Simulation summary

the learned potential PET-MAD, at its own relaxed structure and not DFT's predicts that Pb3Zn8Li9 (I-4) has a volume by a learned potential of 16.61 Å³ per atom, a formation energy by a learned potential of -0.225 eV per atom and an energy above rivals by a learned potential of 59 meV per atom.
the learned potential PET-MAD, at its own relaxed structure and not DFT's predicts that BiNa3O4 (Cmmm) has a volume by a learned potential of 12.86 Å³ per atom and an energy above rivals by a learned potential of 37 meV per atom. As measured, BiNa3O4 (P2/c) has a volume of 13.08 Å³/atom (diffraction).
the learned potential PET-OMATPES, at its own relaxed structure and not DFT's predicts that Co7Y4Si6 (Im-3m) has a volume by a learned potential of 14.99 Å³ per atom, a formation energy by a learned potential of -0.583 eV per atom and an energy above rivals by a learned potential of 125 meV per atom.
the learned potential PET-MAD, at its own relaxed structure and not DFT's gives BaPt2Ga3 (Cmcm) a volume by a learned potential of 21.99 Å³ per atom, a formation energy by a learned potential of -0.670 eV per atom and an energy above rivals by a learned potential of 172 meV per atom.